Calculated properties

Calculations on beta-Ga₂Se₃ (Cc) with RPBE yield an E_f of -0.56 eV per atom. Experimentally, Ga2Se3 (phase not stated) has a formation enthalpy of -405.85 kJ/mol (298 K).
With r2SCAN0, we obtain for InNd₄SbS₉ (P4₃2₁2) a cell parameter a of 10.193 Å and a c-axis lattice parameter of 27.948 Å. Measurements on it find a = 10.072, c = 27.829 Å (293 K, diffraction).
With LDA, we obtain for KNb3O8 (Cmcm) (remark: without LO-TO splitting) a highest phonon wavenumber at q = 0 (without LO–TO splitting) of 991 cm⁻¹.
With LAK, we obtain for ZnTe (F-43m) a calculated direct band gap of 1.74 eV. When it is measured, the band gap is 2.25 eV (cubic, 300 K).
Calculations on Ca3Ga3TaSi2O14 (P321) with HSE06 yield a shear modulus of a randomly oriented polycrystal of 35.9 GPa, a polycrystalline Young's modulus E of 97.0 GPa, a Poisson's ratio (polycrystalline average) of 0.352, a stiffness matrix element C11 of 157 GPa, a stiffness matrix element C12 of 73.5 GPa and a stiffness matrix element C13 of 77.1 GPa. In the lab, it shows a C11 of 159.8 GPa (4.2 K, ultrasonic pulse-echo), a C12 of 74.6 GPa (296 K, at constant electric field) and a C13 of 77.6 GPa (296 K, at constant electric field).
With RPBE, we obtain for AlB2-type ScB2 (P6/mmm) a stiffness matrix element C33 of 359 GPa, a stiffness matrix element C44 of 174 GPa and a stiffness matrix element C66 of 216 GPa.
Calculations on HfGeO4 (I41/a) with PBE0 yield an E_f of -2.70 eV per atom.
Calculations on pyrope (Al₂Mg₃Si₃O₁₂) with HSE06 yield an incompressibility of 172 GPa. Experiment gives Al2Mg3Si3O12 (Ia-3d) a bulk modulus of 177 GPa (298 K, adiabatic).
With r2SCAN0, we obtain for AlB2-type TiB₂ an atomic volume of 8.4 Å³ per atom. Measurements on TiB2 (P6/mmm) find a volume of 8.59 Å³/atom (diffraction).
Calculations on KInTe₂O₆ (Pnma) (structure relaxed at the r²SCAN level) with DD-r2SCANH with spin-orbit coupling yield a calculated direct band gap of 5.24 eV.
With PET-MAD (a learned potential that was trained on r2SCAN), at its own relaxed structure and not DFT's, we obtain for Fe2P-type Pd₂Ge an atomic volume of 15.0 Å³ per atom.
With G0W0@PBE, we obtain for RbAuCl4 (C2/c) (on the r2SCAN+rVV10 structure) a calculated bandgap of 4.01 eV. Measurements on it find an optical gap of 2.37 eV (layered ABX4 type, monoclinic, powder absorption spectroscopy).
With vdW-DF-cx, we obtain for half-Heusler CoHfSb (F-43m) a shear modulus of a randomly oriented polycrystal of 88.4 GPa, a polycrystalline Young's modulus E of 223 GPa, a Poisson's ratio (polycrystalline average) of 0.261, a stiffness matrix element C11 of 299 GPa, a stiffness matrix element C12 of 83.8 GPa and a stiffness matrix element C13 of 83.8 GPa. Experimentally, it has a Young's modulus of 192 GPa (half-Heusler, polycrystal, PEM).
Calculations on orthorhombic MnEuO₃ with AM05 yield a cell parameter a of 5.374 Å, a length of lattice vector b of 7.564 Å and a c-axis lattice parameter of 5.346 Å. In experiments on MnEuO3 (Pnma), a = 5.866, b = 7.448, c = 5.34 Å (diffraction, on the paper's own axes).
With PBE+D3, we obtain for mohite (SnCu₂S₃) an atomic volume of 19.7 Å³ per atom. When SnCu2S3 (Cc) is measured, the volume is 20.06 Å³/atom (293 K, diffraction).
With LAK, we obtain for WNiO₄ (P2/c) a site-resolved spin magnetic moment of Ni of 1.69 Bohr magnetons. Experimentally, WNiO4 (P2/c) has an ordered moment of 2.25 μB (single crystal, for Ni, single-crystal neutron diffraction).